Simulation summary

When triclinic CH6N3O4Re (P-1) (at 2 GPa) is calculated with r2SCAN+D3(BJ), the V/N is 9.2 A^3/atom. As measured, CH6N3O4Re (P-1) at ambient pressure has a volume of 10.30 Å³/atom (100 K, diffraction). When gurimite (barium orthovanadate) (uniaxially strained by +0.5% along [1-100]) is calculated with PBEsol, the V/N is 15.5 A^3/atom. When unstrained Ba3V2O8 (R-3m) is measured, the volume is 15.88 Å³/atom (diffraction).